formula; space group; system; theory; remark; calculated energy band gap [eV]; expt.
C2Si2SnTa; P3m1; (11-20) surface plane, 9.3 Å slab; r2SCAN meta-GGA; -; 0.00; -
MgMn3Na2O8; R-3m; -; GGA-PBE; -; 1.08; -
cubic perovskite cesium lead fluoride; -; -; PBE0@PBE; -; 4.71; -
AsBeK4P; R3m; (11-20) surface plane, 5.7 Å slab; DFT-LDA; -; 0.96; -
eta-MgZn2; P63/mmc; (10-10) surface, 4.5 Å film; r2SCAN meta-GGA; -; 0.00; bulk MgZn2 (P63/mmc): band gap 0 eV (metallic, no gap)
lead sulfide; -; two-dimensional structure; HSE06@PBE; doubtful: the step to a band edge, which was taken from another method's bands, may not hold here; 2.37; -
TaNbSb2; Imm2; -; HSE06 hybrid DFT; -; 0.00; -
Al2As5GaIn2; R3m; -; GGA-PBEsol; doubtful: the gap is so narrow that the bands may be crossed or inverted; 0.12; -
silver chloride; -; (001) surface slab, thickness ≈ 11 Å, Cu substituted for the outermost Ag; HSE06 hybrid DFT; -; 2.38; -
indium; -; (001) surface slab, thickness ≈ 7 Å, Sb substituted for the outermost In; r2SCAN meta-GGA; -; 0.00; -
Li2GaAlO4; C2221; -; HSE06 hybrid DFT; -; 5.56; -
ordered In0.5Ga0.5Se; P3m1; two-dimensional structure, 2 layers thick; HSE06+D3(BJ); -; 1.80; -
Cd5PbSe5Te; Cm; -; GGA-PBEsol; -; 1.06; -
ordered In0.5Ga1.5O3; Cm; -; PBE0@PBE; -; 4.31; In0.5Ga1.5O3 (alloy): band gap 4.55 eV (PLD film)
zinc-blende SiGe; F-43m; -; HSEsol; -; 1.08; Si0.5Ge0.5 (alloy, amorphous): optical gap 1.45 eV (film, hydrogenated a-Si,Ge:H, about 50 at.% Ge, glow discharge, Tauc plot)
Cr2MoN4W; P2/m; -; r2SCAN meta-GGA; -; 0.00; -
CaB6; Pm-3m; (110) surface, 8.8 Å film; HSE06 hybrid DFT; -; 0.00; bulk CaB6 (cubic hexaboride, Pm-3m): band gap 1.15 eV (single crystal, ARPES combined with RIXS and x-ray absorption)
ordered Hf0.5Zr0.5O2; P2_1; (0 0 1) surface plane, 10.5 Å slab; r2SCAN meta-GGA; -; 2.69; -
alpha-tin monoxide; -; two-dimensional structure, 2 layers thick; r2SCAN+rVV10; -; 1.32; SnO (P4/nmm): optical gap 4.2 eV (nanostructure, 1 layer, electron energy-loss onset)
Bi2Sb2SeTe5; Cm; two-dimensional structure, 1 layer thick; HSE06 hybrid DFT; -; 1.17; -
3C-silicon carbide; -; (1 1 0) surface plane, 13.9 Å film with H-terminated surfaces; rSCAN; -; 2.06; bulk SiC (3C, F-43m): band gap 2.2 eV (298 K)
R-niobium pentoxide; -; (1 0 0) surface plane, 19.4 Å slab; HSE06@PBE; -; 3.38; bulk Nb2O5 (phase not stated): band gap 3.4 eV (approximate)
AuCu3Sn4; C2/m; (0 1 0) surface plane, 6.3 Å slab; RPBE; -; 0.00; -
GeMgN4Si2; I-4; -; DFT-LDA; -; 0.00; -